Task: estimate the DFT (PBEsol) result for KFePb$_2$O$_6$ (R3) (remark: not the ground state).
Answer: net magnetic moment 0.3 μB per atom

Task: estimate the PET-OMAD-S (machine-learned potential) result for BaScCuTe$_3$ (Cmcm).
Answer: formation energy -1.2 eV per atom

Q: What does r2SCAN meta-GGA give for Zn$_6$S$_2$TeSe$_3$ (P1) (-1.5% uniaxial strain parallel to [001]) (remark: without LO-TO splitting)?
A: The highest zone-center phonon frequency is 310 cm⁻¹.

Task: estimate the BEEF-vdW result for Ba$_2$AlO$_3$Cl (P4/nmm).
Answer: volume 18 Å³ per atom

Q: What does PET-OMAD-S (machine-learned potential) give for In$_3$GaNP$_2$As (Pm)?
A: The formation energy is -0.1 eV per atom.

Task: estimate the r²SCAN+D3(BJ)-ATM result for AgZnAsO$_4$ (I$\bar{4}$).
Answer: formation energy -1.2 eV per atom

Task: estimate the evGW0@r²SCAN result for BaSnTeO$_6$ (P$\bar{6}$c2) (using the BaGeTeO$_6$ cell parameters).
Answer: calculated smallest direct gap 6.438 eV

Q: What does DFT-LDA give for ZrTiFeAl$_3$ (R3m)?
A: The formation energy is -0.4 eV per atom.

Q: What does OFR2 give for CdPtSn$_2$O$_6$ (Cmmm) (1.5 GPa)?
A: The volume is 13 Å³ per atom.

Q: What does rVV10 give for CoC2N2S2 (C2/m) (at 2 GPa) (remark: doubtful)?
A: The lowest optical phonon at the zone centre (negative if imaginary) is 87.16 cm⁻¹.

Q: What does r2SCAN meta-GGA give for VSi$_2$ (vanadium disilicide) (Fddd)?
A: The density of states within about 0.2 eV of the Fermi level is 0.423 states/eV per atom.

Task: estimate the optB88-vdW result for W$_2$S$_3$Se (Imm2).
Answer: calculated band gap 0.0 eV

When HgO (Imm2) is measured, the volume is 16.13 Å³/atom (diffraction).
Task: estimate the DFT-LDA result for HgO (P3221).
Answer: volume 15 Å³ per atom

Task: estimate the rVV10 result for GdAuSTe (R$\bar{3}$m).
Answer: net magnetic moment 1.7 μB per atom

Task: estimate the r2SCAN meta-GGA result for BaPbIn$_2$N$_2$ (Imma).
Answer: density 7.455 g/cm³, mean distance to the nearest neighbour 2.225 Å, lattice constant a 5.674 Å, lattice constant b 5.718 Å, lattice constant c 16.54 Å and mean distance from the Pb site to its 5 nearest neighbours 2.769 Å

Q: What does r²SCAN+SOC give for LuAgSeTe (R-3m)?
A: The mean electron effective mass is 0.50 electron masses.

Task: estimate the DFT (PBEsol) result for BaCuSn (P-6m2) (on the lattice of BaAuSn).
Answer: mean distance to the nearest neighbour 3.050 Å and mean distance from the Cu site to its 3 nearest neighbours 2.805 Å

Q: What does DFT-LDA give for Mo$_4$Ir$_3$Pt (Cmm2)?
A: The calculated band gap is 0.0 eV.

Q: What does r2SCAN meta-GGA give for IrRhPt10 (I4/mmm) (at 4.5 GPa) (remark: without LO-TO splitting)?
A: The highest zone-center phonon frequency is 211 cm⁻¹.

Task: estimate the PET-OMAD-S (machine-learned potential) result for CdZn$_3$SeTe$_3$ (Amm2) ((010) biaxial strain, ε = +0.5%).
Answer: energy relative to the unstrained cell 0.357 meV/atom and mean in-plane stress, positive in tension 0.421 GPa

Q: What does DFT (PBEsol) give for LiBiSSe (R3m) (remark: doubtful)?
A: The mean electronic relative permittivity is 11.35 and the long-wavelength refractive index (mean over directions) is 3.369.

Q: What does HSE06 hybrid DFT give for CuSi$_2$ (P4/mmm)?
A: The density of states within about 0.2 eV of the Fermi level is 0.233 states/eV per atom and the mean Fermi velocity is 12.95 10⁵ m/s.

Q: What does HSE06 hybrid DFT give for In$_3$Al$_2$As$_2$Sb$_3$ (R3m)?
A: The volume is 30 Å³ per atom.

Q: What does r2SCAN meta-GGA give for Sr$_2$CoO$_2$Cl$_2$ (I4/mmm)?
A: The net magnetic moment is 0.4 μB per atom.

Task: estimate the AM05 result for MgYCuP2 (P3m1) (remark: doubtful: it includes the strain energy of another functional's geometry).
Answer: formation energy -0.9 eV per atom

Task: estimate the HSE06 hybrid DFT result for EuIr$_2$Ge$_2$ (Fmmm).
Answer: density of states within about 0.4 eV of the Fermi level 0.253 states/eV per atom, spin polarisation near the Fermi level 16.32 % and largest spin moment on one atom 6.942 μB

Q: What does HISS give for Ir$_2$Al$_2$Ge (P$\bar{3}$m1)?
A: The elastic constant C33 is 343.6 GPa, the elastic constant C44 is 97.96 GPa, the Poisson's ratio (Hill average) is 0.312, the longitudinal speed of sound in a polycrystal is 5.474 km/s, the transverse speed of sound in a polycrystal is 2.862 km/s and the elastic Debye temperature is 383.9 K.

Task: estimate the r2SCAN meta-GGA result for V$_8$NiPd$_2$Pt (C2/m).
Answer: formation energy -0.2 eV per atom

Task: estimate the r2SCAN meta-GGA result for W$_2$V$_3$ (Fmmm) (using the Ta$_2$V$_3$ cell parameters) (remark: without LO-TO splitting).
Answer: highest zone-center phonon frequency 244 cm⁻¹

Task: estimate the SOGGA result for In$_2$BP$_3$ (I$\bar{4}$m2) (remark: without LO-TO splitting).
Answer: highest zone-center phonon frequency 607 cm⁻¹

Task: estimate the DFT (PBEsol) result for Ti2RhPdGa2 (P-6m2).
Answer: density of states within about 0.2 eV of the Fermi level 0.487 states/eV per atom, shear modulus (Hill average) 54.63 GPa, Young's modulus (Hill average) 148.1 GPa, elastic constant C11 299.2 GPa, elastic constant C12 144.5 GPa and elastic constant C13 97.68 GPa

Task: estimate the SevenNet-l3i5 (machine-learned potential) result for CsAgO$_2$ (C2/c).
Answer: lowest optical phonon at the zone centre (negative if imaginary) 46.25 cm⁻¹